DFT results

BeHg2STe2 in No. 156 by PET-OMat-S (machine-learned potential) → lowest optical phonon at the zone centre (negative if imaginary) -130.4 cm⁻¹
rock-salt magnesium selenide in No. 225 by RS-DDH → calculated band gap 2.8 eV [measured: MgSe (zinc blende, F-43m): band gap 4.05 eV (300 K)]
HfV2 in No. 139 by DFT (PBEsol) → volume 16 Å³ per atom [measured: HfV2 (Fd-3m): volume 16.80 Å³/atom (diffraction)]
TaMnIr2 in P4/mmm by HSEsol (remark: doubtful: it relaxed to a cell whose proportions differ from the given one's by over 8%) → density of states within about 0.4 eV of the Fermi level 0.300 states/eV per atom, spin polarisation near the Fermi level -62.39 %, largest spin moment on one atom 4.051 μB
Sc3GeS2 in No. 164 by DFT (PBEsol) → resistivity times mean free path, ρλ (in the basal plane) 16.39 10⁻¹⁶ Ω m², resistivity times mean free path, ρλ (along c) 24.72 10⁻¹⁶ Ω m², Poisson's ratio (Hill average) 0.261, longitudinal speed of sound in a polycrystal 6.333 km/s, transverse speed of sound in a polycrystal 3.600 km/s, elastic Debye temperature 453.4 K
Sn7C3 in No. 44 by HSE06 hybrid DFT → energy of formation 0.7 eV per atom
RbNaTeBr4Cl2 in No. 5 by r2SCAN meta-GGA → energy of formation -1.3 eV per atom
LiSn2I5 in No. 5, under uniaxial strain of -1% in the [100] direction by mBEEF (remark: doubtful: the cell may not be fully relaxed) → energy relative to the unstrained cell 0.408 meV/atom
Ti4Mo in No. 166 by HSE06 hybrid DFT → density of states within about 0.2 eV of the Fermi level 0.608 states/eV per atom
Ti4GeSi7 in No. 99 by rev-vdW-DF2 → energy of formation -0.3 eV per atom
In4P2AsSb in No. 111 by r2SCAN meta-GGA → energy of formation -0.3 eV per atom
cubic trizirconium tetranitride, +2% biaxial strain parallel to (001), zero out-of-plane strain by HSE06 hybrid DFT → mean distance to the nearest neighbour 2.193 Å, shortest distance from N to its first shell of neighbours 2.189 Å, longest distance from N to its first shell of neighbours 2.738 Å
Ta2GaSi in No. 160 by r2SCAN meta-GGA (remark: without LO-TO splitting) → top optical phonon 435 cm⁻¹
half-Heusler TiPtSn by DFT (PBEsol) → longitudinal speed of sound in a polycrystal 4.760 km/s, transverse speed of sound in a polycrystal 2.433 km/s, elastic Debye temperature 301.9 K
TlGaSSe in No. 12, under uniaxial strain of -1.5% in the [100] direction by rVV10 → volume 26 Å³ per atom
Sr3Ca3CoCu2Al3 in No. 8, at 0.5 GPa by r2SCAN meta-GGA → volume 30 Å³ per atom
Zn2AlNO2 in Cmc21 by r2SCAN meta-GGA → energy of formation -1.7 eV per atom
MgHg7SSe7 in No. 156, same cell size and shape as MgCd7SSe7 by HSEsol+SOC (remark: doubtful: so small a gap may close between the k-points) → calculated band gap 0.1 eV
Sc2GeSb in No. 166 by r2SCAN meta-GGA → density 5.104 g/cm³, mean distance to the nearest neighbour 2.812 Å, lattice constant a 3.943 Å, lattice constant c 20.61 Å, mean distance from the Ge site to its 6 nearest neighbours 2.771 Å
CsKNaAu3Bi2 in No. 160 by LDA (VWN) (remark: doubtful: it includes the strain energy of another functional's geometry) → energy of mixing from CsNa2Au3Bi2 and CsK2Au3Bi2 in the R-3m structure 8.143 meV/atom
Nb6SnBi in No. 200 by r2SCAN meta-GGA → lowest optical phonon at the zone centre (negative if imaginary) 85.00 cm⁻¹
KPtO6I in No. 149, (11-20) biaxial strain, ε = -0.75% by r2SCAN meta-GGA → volume 15 Å³ per atom
GaAuBi2 in R3m by DFT (PBEsol) (remark: without LO-TO splitting) → top optical phonon 167 cm⁻¹
Ta2CuAs4 in No. 115 by MACE-MPA-0 (machine-learned potential) → lowest optical phonon at the zone centre (negative if imaginary) 53.19 cm⁻¹